Q: What does GGA-PBE give for LiNbO3-type MnSnO₃ (remark: not the ground state; doubtful)?
A: The D(E) averaged from about 0.4 eV below to about 0.4 eV above EF is 0.097 states/eV per atom and the spin polarization near EF is 71.53 %.

Task: estimate the GGA-PBE result for Na₂TaNbO₆ in Cm, No. 8 (remark: doubtful).
Answer: hole effective mass (harmonic mean over directions) 1.681 m_e

Q: What does GGA-PBEsol give for Hg₂AsBr in P3m1, No. 156 (remark: without LO-TO splitting)?
A: The highest-frequency Γ mode without LO–TO splitting is 190 cm^-1.

Task: estimate the rigid-ion Morse (force field) result for Li2Sc2SiGe3O12 in P1.
Answer: atomic volume 12.0 Å3/atom

Task: estimate the MACE-MPA-0 (machine-learned potential) result for ScY₂AlO₆ in P-6m2, No. 187.
Answer: lowest zone-centre optic mode frequency (negative when imaginary) 100.4 cm^-1

Q: What does vdW-DF give for Sr2HfSnO6 in I4/m (-3% uniaxial strain along [110]) (remark: doubtful)?
A: The hole effective mass (harmonic mean over directions) is 2.117 m_e.

Task: estimate the GGA-PBEsol result for ordered Hf₀.₅Zr₀.₅O₂ in I-4m2, No. 119.
Answer: atomic volume 14.1 Å3/atom

Task: estimate the GGA-PBE result for CrMoN₂ in Pmm2, No. 25.
Answer: lowest zone-centre optic mode frequency (negative when imaginary) 169.8 cm^-1

Q: What does GGA-PBE give for rock-salt PbTe?
A: The calculated Eg is 0.80 eV.
In the lab, it shows a band gap of 0.3 eV (approximate).

Q: What does GGA-PBEsol give for ZrTe in P-6m2, No. 187?
A: The atomic volume is 23.2 Å3/atom.
When it is measured, the volume is 23.68 Å³/atom (diffraction).

Q: What does GGA-PBE give for NaLiTaNbO₆ in R3, No. 146 (under biaxial strain of -2.4% in the (0001) plane)?
A: The atomic volume is 11.3 Å3/atom.

Task: estimate the r²SCAN result for MgO in Fm-3m (+3% biaxial strain in the (111) plane).
Answer: calculated smallest direct gap 4.997 eV
When unstrained MgO (rock-salt, Fm-3m) is measured, the band gap is 7.8 eV (approximate).

Task: estimate the PET-OMAD-S (machine-learned potential) result for ordered Ta₀.₅Nb₀.₅N in P-6, No. 174.
Answer: lowest zone-centre optic mode frequency (negative when imaginary) 167.0 cm^-1

Task: estimate the GGA-PBEsol result for AlB2-type ScB2 in P6/mmm (+2% uniaxial strain along [11-20], other dimensions held) (remark: without LO-TO splitting).
Answer: highest-frequency Γ mode without LO–TO splitting 765 cm^-1

Q: What does PET-OMAD-S (machine-learned potential) give for Ge₂C in P-3m1, No. 164?
A: The atomic volume is 15.1 Å3/atom.

Task: estimate the rSCAN result for Ba₂P in R-3m, No. 166.
Answer: D(E) averaged from about 0.2 eV below to about 0.2 eV above EF 0.510 states/eV per atom and average Fermi velocity 3.619 10⁵ m/s